First-principles data

[DFT (LDA)] Ga₅AlP₅As (Cm, no. 8), +1% biaxial strain in the (001) plane, other dimensions held: calculated bandgap energy = 0.48 eV
[PBE0@PBE] LaBiAl2O6 (Fm-3m): calculated bandgap energy = 4.46 eV
[DFT-HSE06] LaAlO₃ (P3m1, no. 156): calculated bandgap energy = 3.63 eV; vs experiment: LaAlO3 (R-3c): band gap 5.6 eV (single crystal, optical measurement)
[HSE06@PBE] InGaO3 (R-3), +2.4% biaxial strain in the (0001) plane: calculated bandgap energy = 2.91 eV; vs experiment: unstrained InGaO3 (β-Ga2O3 type, C2/m): band gap 3.3 eV (approximate)